Within rev-vdW-DF2, Ta₂SnS₄Se₂ (P3m1) (+2.4% biaxial strain in the (0001) plane) is found to have a computed band gap of 0.00 eV. Within HSE06+D3, Sb₂AsS₂ (C2/m) (+4.5% biaxial strain in the (100) plane, other dimensions held) is found to have a computed band gap of 0.91 eV. Within LAK, AuAlO₂ (gold aluminum oxide) (Pna2₁) (on the lattice of AgAlO2) is found to have a computed band gap of 1.42 eV. Within PBEsol+DMFT, ScMn3Ag12 (P4/mmm) (remark: not the ground state) is found to have a computed band gap of 0.00 eV. C34H42N6NiS4 (P-1) (at 2 GPa) was studied in DFT-LDA (remark: doubtful: the cell isn't fully relaxed), where its computed band gap equals 0.48 eV. Within mBEEF, Mg₂GeSe₄ (Fd-3m) (+1.5% biaxial strain in the (001) plane, other dimensions held) is found to have a computed band gap of 0.00 eV. In experiments on unstrained Mg2GeSe4 (orthorhombic, Pnma), the band gap is 2.02 eV (single crystal). Within GGA-PBEsol, YWN₃ (yttrium tungsten nitride) (Pmc2₁) is found to have a computed band gap of 1.47 eV. UCo2Si2 (P4/nmm) was studied in r²SCAN (remark: doubtful: the cell isn't fully relaxed), where its computed band gap equals 0.00 eV. intermetallic TaAu₆Ag (C2/m) was studied in GGA-PBEsol, where its computed band gap equals 0.00 eV. Ba₂ScAuS₆ (barium scandium gold sulfide) (Fm-3m) was studied in HSE, where its computed band gap equals 0.00 eV. Within r²SCAN, AmS2 (P21/m) (remark: not the ground state) is found to have a computed band gap of 0.00 eV. Within r²SCANh, wolframite-type GaTaO₄ (+3% biaxial strain in the (001) plane, other dimensions held) is found to have a computed band gap of 4.80 eV. When unstrained GaTaO4 (P2/c) is measured, the band gap is 4.61 eV (powder, diffuse reflectance). NbFeSb (P63mc) was studied in WC, where its computed band gap equals 0.19 eV. Experimentally, NbFeSb (F-43m) has a band gap of 0.41 eV (room-temperature FTIR reflectance). Within PBEsol+DMFT, Fe5B2Ga (I4/mcm) is found to have a computed band gap of 0.00 eV. K₃Ag₃SbAs (R3m) (at 6 GPa) was studied in GW (G0W0 from HSE06), where its computed band gap equals 1.43 eV. Within DFT-LDA, Ga5AsSb4 (I-4) (on the lattice of In5AsSb4) is found to have a computed band gap of 0.00 eV. Measurements on unstrained GaAs0.2Sb0.8 (alloy, F-43m) find a band gap of 0.68 eV (polycrystal, 300 K, optical). Within GGA-PBEsol, BaSrNi₂Zn₂Ge₄ (C222) (at 12 GPa) is found to have a computed band gap of 0.00 eV. Within EV93, Li₂TlGaSe₄ (lithium thallium gallium selenide) (I-42m) (+1.5% shear strain between [001] and [110]) is found to have a computed band gap of 1.18 eV. intermetallic Ni₃AuIn₂ (P6/mmm) was studied in GGA-PBEsol, where its computed band gap equals 0.00 eV. Within MGGAC, C₁₀H₇F₂N₃O (P-1) (at 2 GPa) is found to have a computed band gap of 3.58 eV. Within evGW0@PBEsol, ZrMoWO8 (Cm) (-0.75% uniaxial strain along [010]) is found to have a computed band gap of 4.98 eV. MnCr₂SnO₆ (manganese chromium tin oxide) (R3) was studied in r²SCAN, where its computed band gap equals 1.41 eV. Within vdW-DF-cx, Au4CuZnGa2 (P4/mmm) is found to have a computed band gap of 0.00 eV. Within r²SCAN, Cs2ZnSnTeSe3 (Cm) is found to have a computed band gap of 1.78 eV.